Computed values

Q: What does HSE06 give for Ba2RuFeO6 (Fm-3m) (+1.5% uniaxial strain along [111])?
A: The calculated band gap E$_{g}$ is 1.36 eV.

Task: estimate the r2SCAN result for La$_{2}$Cu$_{2}$Cd (Immm, orthorhombic).
Answer: electronic DOS in a window of about ±0.2 eV centered on the Fermi energy 0.686 states/eV per atom

Q: What does SevenNet-l3i5 (machine-learned potential) give for yttrium monocarbide (P6$_{3}$/mmc, hexagonal)?
A: The E − E(Cmcm) is 315.4 meV per atom.

Task: estimate the r2SCAN+D3(BJ) result for C$_{6}$H$_{8}$N$_{2}$O$_{2}$ (P2$_{1}$/c, monoclinic).
Answer: atomic volume 8.4 Å^3/atom
In the lab, C6H8N2O2 (P21/c) shows a volume of 8.64 Å³/atom (173 K, diffraction).

Task: estimate the r2SCAN result for ScPt$_{5}$In$_{2}$ (I4/mmm, tetragonal) (+0.75% biaxial strain in the (001) plane).
Answer: electronic DOS in a window of about ±0.2 eV centered on the Fermi energy 0.253 states/eV per atom, strain energy 1.181 meV per atom and direction-averaged in-plane stress σ$_{ip}$ (positive for tension) 1.563 GPa

Q: What does HSE06 give for Al$_{4}$B$_{2}$N$_{2}$As$_{3}$P (P1, triclinic)?
A: The strong-absorption edge at α = 10 × 10⁴ cm⁻¹ is 3.193 eV, the reflectivity at 589 nm is 25.48 %, the RI at 589 nm is 3.038, the Im(ñ) at 589 nm is 0.038, the RI at 193 nm is 2.741 and the Im(ñ) at 193 nm is 2.629.

Task: estimate the PBEsol result for Ti$_{5}$Mo$_{4}$Ir (P4/mmm, tetragonal) (remark: without LO-TO splitting).
Answer: highest phonon wavenumber at q = 0 (without LO–TO splitting) 318 cm-1

Q: What does PBEsol+DMFT give for Sr$_{2}$Co$_{2}$CP$_{2}$ (C2/m, monoclinic)?
A: The largest local d moment surviving at long times in the paramagnet is 0.175 μB, the maximum equal-time d-shell moment is 1.418 μB and the mass enhancement m*/m is 1.239.

Q: What does PET-OMat-S (machine-learned potential) give for Cr$_{3}$NbHf$_{2}$N$_{6}$ (P3m1, trigonal) (remark: without LO-TO splitting)?
A: The highest phonon wavenumber at q = 0 (without LO–TO splitting) is 565 cm-1.

Task: estimate the r2SCAN result for La$_{2}$Pd$_{2}$Tl (P4/mbm, tetragonal).
Answer: atomic volume 25.1 Å^3/atom

Task: estimate the TPSS result for In$_{2}$Al$_{4}$AsPSb$_{4}$ (Cm, monoclinic) (remark: doubtful: it includes the strain energy of another functional's geometry).
Answer: E$_{f}$ -0.13 eV/atom

Task: estimate the HSE06 result for C11b Cr$_{2}$Al (I4/mmm, tetragonal) (+0.5% uniaxial strain along [001]).
Answer: electronic DOS in a window of about ±0.2 eV centered on the Fermi energy 0.454 states/eV per atom and ⟨v$_{F}$⟩ 5.033 10⁵ m/s

Task: estimate the HSE06 result for Ce3FeIn (Pm-3m) (remark: doubtful: it includes the strain energy of another functional's geometry).
Answer: E$_{f}$ -0.02 eV/atom

Q: What does r2SCAN give for ordered Zn$_{0.75}$Hg$_{0.25}$Se (Fmm2, orthorhombic) (Aem2 order)?
A: The E$_{f}$ is -0.69 eV/atom.

Task: estimate the PBEsol result for Mg$_{3}$STe$_{2}$ (Imm2, orthorhombic).
Answer: K$_{0}$ 42 GPa

Task: estimate the optPBE-vdW result for Ru2NiAl (Fm-3m) (+0.5% biaxial strain in the (001) plane).
Answer: electronic DOS in a window of about ±0.2 eV centered on the Fermi energy 1.198 states/eV per atom, ⟨v$_{F}$⟩ 2.607 10⁵ m/s, strain energy 0.381 meV per atom and direction-averaged in-plane stress σ$_{ip}$ (positive for tension) 1.015 GPa